Computed values

monoclinic InSbSe4 (No. 12), fixed RhSbSe4 cell
functional: DFT-HSE06
calculated E_gap: 0.00 eV

orthorhombic WSi2 (No. 62)
functional: MS0
N(E) within ~0.4 eV of EF: 0.095 states/eV per atom

wurtzite InSb (No. 186)
functional: r²SCAN+D3(BJ)
mean atomic volume: 34.7 Å³/atom
observed: InSb (F-43m): volume 33.98 Å³/atom (diffraction)

CaSn2Te3 (Immm)
functional: DFT-PBEsol
bulk modulus B0: 45 GPa

trigonal W4V2C3N3 (No. 156), fixed Nb2W4C3N3 cell
functional: r²SCAN+D3(BJ)-ATM+SOC
N(E) within ~0.4 eV of EF: 0.306 states/eV per atom

monoclinic NbRb3CO8 (No. 8)
functional: DFT-PBEsol
ΔEf: -1.80 eV atom⁻¹

tetragonal Sn3Tl5 (No. 123)
functional: DFT-HSE06
remark: doubtful: it relaxed to a cell whose proportions differ from the given one's by over 8%
mean atomic volume: 29.8 Å³/atom

rhombohedral Pt3Pd3Co (No. 160)
functional: SevenNet-0 (machine-learned potential)
bulk modulus B0: 179 GPa

MgPb5O6 (P4mm), at 3 GPa
functional: r²SCAN+rVV10
mean atomic volume: 17.2 Å³/atom

NbSn2PtSe8 (P2/m)
functional: rev-vdW-DF2
ΔEf: -0.41 eV atom⁻¹

tetragonal AlTaTi2 (No. 123)
functional: EAM (force field)
remark: doubtful: it relaxed to a cell whose proportions differ from the given one's by over 8%
mean atomic volume: 18.0 Å³/atom

tetragonal LaSb (No. 123)
functional: SCAN+rVV10
energy relative to the Pm-3m phase: -49.04 meV atom⁻¹

rhombohedral ordered Cd0.8Zn0.2Se0.2Te0.8 (No. 160)
functional: SevenNet-l3i5 (machine-learned potential)
mean atomic volume: 33.7 Å³/atom

Ge3Si3N8 (R3), -1.5% biaxial strain in the (0001) plane
functional: DFT-PBEsol
static dielectric constant: 10.7

trigonal AlGa4BAs6 (No. 156), -2% equibiaxial strain in (11-20)
functional: SevenNet-0 (machine-learned potential)
mean atomic volume: 21.3 Å³/atom

BaSrF2 (R-3m)
functional: PET-MAD-S 1.6 (machine-learned potential)
remark: without LO-TO splitting
highest Γ-point phonon frequency: 282 1/cm

tetragonal RhCs2Br5 (No. 123)
functional: SevenNet-0 (machine-learned potential)
bulk modulus B0: 9 GPa

orthorhombic AgMg2F5 (No. 63)
functional: PBE0-1/3
calculated min. direct gap: 6.053 eV
isotropic shear modulus μ (Hill approximation): 30.77 GPa
VRH-averaged elastic modulus E: 81.08 GPa
VRH Poisson's ratio: 0.318
longitudinal acoustic velocity (polycrystalline average): 5.258 km/s
polycrystalline shear wave velocity: 2.718 km/s

ordered SnSe0.75Te0.25, two-dimensional structure, in-plane strain: +2.25%, biaxial
functional: DFT-PBEsol
electron effective mass: 0.13 m_0

In5Br4I (C2/m), +1.2% shear strain between [001] and [010]
functional: WC
remark: doubtful
reciprocal of the direction-averaged inverse hole effective mass: 0.226 m_0

monoclinic Sr4CdO5 (No. 12)
functional: PET-MAD-S 1.6 (machine-learned potential)
mean atomic volume: 16.3 Å³/atom

cubic Rh7Ti (No. 225), -2% equibiaxial strain in (110)
functional: DFT-r2SCAN
calculated E_gap: 0.00 eV

cubic SnHf3 (No. 221)
functional: HSE12
N(E) within ~0.2 eV of EF: 0.468 states/eV per atom
Fermi-surface average of vF: 5.063 10⁵ m/s

monoclinic Sn8PdNiLa4 (No. 8)
functional: MACE-MPA-0 (machine-learned potential)
lowest zone-center optical phonon frequency (negative if imaginary): 31.17 1/cm

TiZnAl (P63/mmc)
functional: DFT-HSE06
remark: without LO-TO splitting
highest Γ-point phonon frequency: 352 1/cm

Cu2ZnGeS4 (Ama2)
functional: DFT-r2SCAN
theoretical density: 4.330 g/cc
mean distance to the closest neighbouring atom: 2.259 Å
lattice parameter a: 7.765 Å
unit-cell parameter b: 7.474 Å
lattice constant c: 10.40 Å
mean Ge-site bond distance (CN = 4): 2.311 Å
observed: Cu2ZnGeS4 (orthorhombic, Pmn21): density 4.34 g/cm³ (experimental density)

tetragonal Co5Ti3 (No. 123)
functional: EAM (force field)
stiffness matrix element C44: 93.86 GPa
VRH Poisson's ratio: 0.383
longitudinal acoustic velocity (polycrystalline average): 5.294 km/s
polycrystalline shear wave velocity: 2.309 km/s
θD from the mean sound velocity: 327.6 K

rutile-type ZrO2 (No. 136)
functional: HSE06@PBE
calculated E_gap: 5.57 eV
observed: ZrO2 (phase not stated): band gap 5.8 eV

cubic CsF (No. 225), fixed TlF cell
functional: SCAN
electron effective mass: 0.50 m_0

rhombohedral ordered Ta0.5Nb0.5VO3 (No. 146), FM state
functional: DFT-PBEsol
total magnetic moment per atom: 0.37 μB per atom

tetragonal Ta7Ti (No. 123)
functional: DFT-PBEsol
N(E) within ~0.2 eV of EF: 1.530 states/eV per atom

rhombohedral LaBaNO (No. 160), -0.8% equibiaxial strain in (0001)
functional: DFT-PBEsol
calculated E_gap: 0.80 eV